DFT results

With HISS, we obtain for VCo3 (P6_3/mmc) (-3% biaxial strain in the (0001) plane) (remark: doubtful: the average over energy may be far from the value at the Fermi level itself, and can even change the other way) a DOS within ~0.4 eV of E_F of 0.286 states/eV per atom.

With PBEsol, we obtain for GeSnC (P2/c) (remark: doubtful: the cells may differ in a second way, such as a distortion that only some of them made, so their differences needn't come from the stated change) a DOS within ~0.4 eV of E_F of 0.092 states/eV per atom.

Calculations on Hf4CdC3 (P6_3/mmc) (on the lattice of Ti4CdC3) with PBEsol yield a DOS within ~0.4 eV of E_F of 0.267 states/eV per atom.

Calculations on Hf2CoPd9 (P4/mmm) with r²SCAN yield a DOS within ~0.4 eV of E_F of 0.438 states/eV per atom, a spin polarization P close to the Fermi level of -14.49 % and a highest spin magnetic moment among all atomic sites of 2.448 μB.

Calculations on Co7Ni5 (Pmm2) (+2% uniaxial strain along [001]) with r²SCAN yield a DOS within ~0.4 eV of E_F of 0.972 states/eV per atom, a spin polarization P close to the Fermi level of -73.72 % and a highest spin magnetic moment among all atomic sites of 1.908 μB.

Calculations on CrAg3Te4 (P-43m) with PBEsol yield a DOS within ~0.4 eV of E_F of 0.494 states/eV per atom, a spin polarization P close to the Fermi level of 42.20 % and a highest spin magnetic moment among all atomic sites of 1.847 μB.

With SOGGA, we obtain for TiV2CrN4 (Cmmm) (remark: doubtful) a DOS within ~0.4 eV of E_F of 0.766 states/eV per atom, a spin polarization P close to the Fermi level of -3.81 % and a highest spin magnetic moment among all atomic sites of 1.691 μB.

Calculations on nine-layer rhombohedral BaRuO3 (-1% biaxial strain in the (0001) plane) with r²SCAN yield a DOS within ~0.4 eV of E_F of 0.581 states/eV per atom, a total energy per atom referenced to zero strain of 2.352 meV per atom and a mean in-plane stress (negative in compression) of -2.430 GPa.

With PBEsol, we obtain for SrPd4O8 (R-3m) (-3% biaxial strain in the (0001) plane) (remark: doubtful: the average over energy may be far from the value at the Fermi level itself, and can even change the other way) a DOS within ~0.4 eV of E_F of 0.836 states/eV per atom.

With PBEsol, we obtain for FeAu (R-3m) (spins alternating (11-20) planes) a DOS within ~0.4 eV of E_F of 1.294 states/eV per atom, a highest spin magnetic moment among all atomic sites of 2.685 μB and a total energy with respect to the ferromagnetically initialised solution of 235.9 meV per Fe atom. Experimentally, FeAu (P4/mmm) has an ordered moment of 2.5 μB (film, for Fe).

With PBEsol, we obtain for HfMn2Ni9 (P4/mmm) (+1.5% uniaxial strain along [100]) a DOS within ~0.4 eV of E_F of 0.958 states/eV per atom, a spin polarization P close to the Fermi level of 15.25 %, a highest spin magnetic moment among all atomic sites of 3.170 μB, a total energy per atom referenced to zero strain of 1.369 meV per atom and a longitudinal stress in uniaxial tension (+) or compression (−) of 2.599 GPa.

With OFR2, we obtain for HfTaNb2Ni4Si8 (I4mm) (spins ferromagnetic) a DOS within ~0.4 eV of E_F of 0.524 states/eV per atom, a spin polarization P close to the Fermi level of -8.26 % and a highest spin magnetic moment among all atomic sites of 0.313 μB.

Calculations on Sc6Zr3SO2 (C2/m) (+4.5% shear strain between [001] and [010]) with r2SCAN+SOC yield a DOS within ~0.4 eV of E_F of 0.860 states/eV per atom.

With AM05, we obtain for Sr4In2C (I4_1/amd) a DOS within ~0.4 eV of E_F of 0.934 states/eV per atom.

Calculations on HfZnPd6 (P4/mmm) with HSE03 (remark: doubtful: the average over energy may be far from the value at the Fermi level itself, and can even change the other way) yield a DOS within ~0.4 eV of E_F of 0.477 states/eV per atom.

With SOGGA, we obtain for Cu2Mn2TeO6 (C2/m) (remark: not the ground state) a DOS within ~0.4 eV of E_F of 0.176 states/eV per atom, a spin polarization P close to the Fermi level of 95.15 % and a highest spin magnetic moment among all atomic sites of 3.602 μB.

With PBEsol, we obtain for In3Ga3N3PAs2 (P1) (at 1.5 GPa) a DOS within ~0.4 eV of E_F of 0.185 states/eV per atom.

With r2SCAN+D3(BJ), we obtain for ordered PtS0.2Se1.6Te0.2 (P3m1) (+0.75% biaxial strain in the (0001) plane) a DOS within ~0.4 eV of E_F of 0.251 states/eV per atom, a total energy per atom referenced to zero strain of 1.364 meV per atom and a mean in-plane stress (negative in compression) of 1.190 GPa.

Calculations on Ta2CoAl3 (P63/mmc) with HSEsol yield a DOS within ~0.4 eV of E_F of 0.455 states/eV per atom.

With PBEsol, we obtain for In2Sc3Ga2As7 (I4mm) a DOS within ~0.4 eV of E_F of 0.373 states/eV per atom.

Calculations on Y6PbGe3Si4 (P1) (-3% biaxial strain in the (001) plane) with mBEEF yield a DOS within ~0.4 eV of E_F of 0.390 states/eV per atom.

With PBEsol, we obtain for ordered Hf0.75Ti0.25TaSi (Amm2) a DOS within ~0.4 eV of E_F of 0.507 states/eV per atom.

Calculations on Hf6CuAuAl4 (I4/mmm) with PBEsol yield a DOS within ~0.4 eV of E_F of 0.697 states/eV per atom.

With r²SCAN, we obtain for MgIr2C6 (Cmmm) a DOS within ~0.4 eV of E_F of 0.525 states/eV per atom.

With PBEsol, we obtain for CoPt3 (C2/m) (spins parallel) a DOS within ~0.4 eV of E_F of 1.228 states/eV per atom, a spin polarization P close to the Fermi level of -32.51 % and a highest spin magnetic moment among all atomic sites of 1.975 μB. Measurements on CoPt3 (Cu3Au type, Pm-3m) find an ordered moment of 1.64 μB (for Co, atomically ordered).

Calculations on InB5N3P3 (Cm) (on the lattice of GaB5N3P3) with r²SCAN yield a DOS within ~0.4 eV of E_F of 0.151 states/eV per atom.

Calculations on Ir2Co (C2/m) with BEEF-vdW yield a DOS within ~0.4 eV of E_F of 1.268 states/eV per atom, a spin polarization P close to the Fermi level of -4.49 % and a highest spin magnetic moment among all atomic sites of 1.667 μB.

With PBEsol, we obtain for Mn2NbVO8 (P2/m) a DOS within ~0.4 eV of E_F of 0.486 states/eV per atom, a spin polarization P close to the Fermi level of -23.82 % and a highest spin magnetic moment among all atomic sites of 2.703 μB.

With HSE06, we obtain for ordered InSnSb0.25P0.75 (P-43m) (remark: doubtful) a DOS within ~0.4 eV of E_F of 0.349 states/eV per atom.

Calculations on Co3Cu8 (C2/m) with SOGGA yield a DOS within ~0.4 eV of E_F of 0.773 states/eV per atom, a spin polarization P close to the Fermi level of -58.22 % and a highest spin magnetic moment among all atomic sites of 1.603 μB.

With r²SCAN, we obtain for Ca4PtAg (C2/c) (+2.4% biaxial strain in the (001) plane, other dimensions held) a DOS within ~0.4 eV of E_F of 0.615 states/eV per atom, a total energy per atom referenced to zero strain of 7.055 meV per atom and a mean in-plane stress (negative in compression) of 1.555 GPa.

With PBEsol, we obtain for ordered Hf0.5Ti0.5TaO4 (P2/m) a DOS within ~0.4 eV of E_F of 0.392 states/eV per atom, a spin polarization P close to the Fermi level of 39.79 % and a highest spin magnetic moment among all atomic sites of 0.586 μB.